Calculated properties

Q: What does PBE+D3(BJ) give for GaAlAs2 in Pmn21?
A: The calculated minimum direct band gap is 1.194 eV.

Task: estimate the PBEsol result for KAlHf2O6 in P4/mmm.
Answer: lowest Γ-point phonon frequency excluding acoustic modes (imaginary reported as negative) -341.8 cm⁻¹

Q: What does SevenNet-0 (machine-learned potential) give for Pd3In2Bi2 in C2/m?
A: The compression modulus is 79 GPa.

In the lab, Si (Cmcm) shows a smallest direct gap of 1.39 eV (powder, optical absorption edge).
Q: What does HSE06 give for open-framework silicon (Si24)?
A: The calculated minimum direct band gap is 1.141 eV.